DFT results

| Compound | Space group | System | Functional | Remark | Result | measured |
|---|---|---|---|---|---|---|
| LuCuNBr | P3m1 | - | HSE06 | - | calculated direct band gap 3.368 eV | - |
| paraelectric LiNbO3 | R-3c | at 10 GPa | PBEsol | - | lattice constant a 5.089 Å; unit-cell edge length c 13.37 Å; mass density 4.913 g/cm³; mean NN distance 1.901 Å; minimum first-shell coordination distance d_min of O 1.887 Å; distance from oxygen to the furthest atom in its first coordination sphere 1.957 Å | LiNbO3 (R-3c) at ambient pressure: a = 5.138, c = 13.499 Å (diffraction); LiNbO3 (trigonal 3m, R3c) at ambient pressure: density 4.64 g/cm³ (single crystal) |
| Al₄As₃Sb | R3m | +2% biaxial strain in the (0001) plane | PBE | - | ΔE vs. the undeformed cell 8.109 meV/atom; avg. in-plane stress (+ = tension) 2.534 GPa | - |
| HfSi5N8 | Pm | - | PBE | - | me* 0.91 mₑ | - |
| Si₂GeO₆ | C222 | +2.4% uniaxial strain along [100] | PET-OMat-S (machine-learned potential) | - | atomic volume 15.0 Å³ per atom | - |
| SnGeSiN4 | Cm | - | PBEsol | without LO-TO splitting | maximum zone-center phonon frequency (no LO-TO splitting) 822 cm⁻¹ | - |
| Bi₂LuAlO₆ | P4/mmm | - | r2SCAN | - | ΔHf -2.01 eV atom⁻¹ | - |
| InCoO3 | Pm-3m | - | LDA | - | electronic density of states near the Fermi level (within about 0.2 eV) 0.744 states/eV per atom; spin polarisation of the electronic states near the Fermi level -70.99 %; largest local spin magnetic moment μ_spin 1.227 μB | - |
| CaZrMn4Si4 | C2/m | - | PBE | - | calculated VBM–CBM gap 0.00 eV | - |
| InAl₃N₄ | P6̄m2 | - | vdW-DF-cx | - | calculated direct band gap 2.046 eV | - |
| Mo₂Se₃Te | P3m1 | -0.5% uniaxial strain along [11-20] | PBE+D3(BJ) | - | average strain perpendicular to the loading direction 0.092 % | - |
| Ti₄Co₅Ni | P4/mmm | +0.5% biaxial strain in the (110) plane | PBEsol | doubtful | electronic density of states near the Fermi level (within about 0.2 eV) 1.159 states/eV per atom; largest local spin magnetic moment μ_spin 0.445 μB | - |
| GaAl₃N₄ | P3m1 | - | LDA (VWN) | - | calculated direct band gap 3.526 eV | Al0.75Ga0.25N (alloy, wurtzite, P63mc): band gap 5.25 eV (film, 300 K, deep-UV photoluminescence) |
| aluminium nitride | - | +1% biaxial strain in the (10-10) plane | revPBE+D3(BJ) | - | harmonic mean of the directional hole effective masses 0.678 mₑ; ΔE vs. the undeformed cell 2.605 meV/atom; avg. in-plane stress (+ = tension) 3.994 GPa | - |
| Ga₂AlBAs₄ | Cm | - | r2SCAN | - | me* 0.28 mₑ | - |
| hcp elemental magnesium | P6₃/mmc | -2.4% biaxial strain in the (11-20) plane | EAM (force field) | - | atomic volume 22.1 Å³ per atom | unstrained Mg (P63/mmc): volume 23.79 Å³/atom (diffraction) |
| GdRuNiSi₂ | I4̄m2 | +2.25% uniaxial strain along [001] | SevenNet-l3i5 (machine-learned potential) | - | ΔE vs. the undeformed cell 3.011 meV/atom; uniaxial stress (+ tensile, − compressive) 2.633 GPa | - |
| Nb3WO8 | C2/m | -1.5% uniaxial strain along [010] | PBE | - | atomic volume 11.7 Å³ per atom | - |
| Sc3AlN4 | P4/mmm | - | r2SCAN | - | atomic volume 10.7 Å³ per atom | - |
| cobaltous chloride | - | 2D sheet, +3.6% biaxial strain in its plane | PBE | without LO-TO splitting | maximum zone-center phonon frequency (no LO-TO splitting) 226 cm⁻¹ | - |
| AlGa3As2Sb2 | P1 | P1 order with 46% unlike pairs | HSE06 | doubtful: it includes the strain energy of another functional's geometry | total energy with respect to the Cm-ordered phase -9.197 meV/atom | - |
| rhombohedral barium metatitanate | R3m | - | PBEsol | - | E − E(P4mm) -1.34 meV/atom | - |
| SnTiSi₂O₈ | Cmmm | - | PBE | - | harmonic mean of the directional hole effective masses 1.585 mₑ; modulus of rigidity (Hill average) 132.6 GPa; Hill Young's modulus EH 333.5 GPa | - |
| InGa₃Te₄ | P3m1 | +2% uniaxial strain along [1-100], other dimensions held | PBE+D3(BJ) | - | mean NN distance 2.636 Å; minimum first-shell coordination distance d_min of In 2.620 Å; distance from indium to the furthest atom in its first coordination sphere 2.832 Å | - |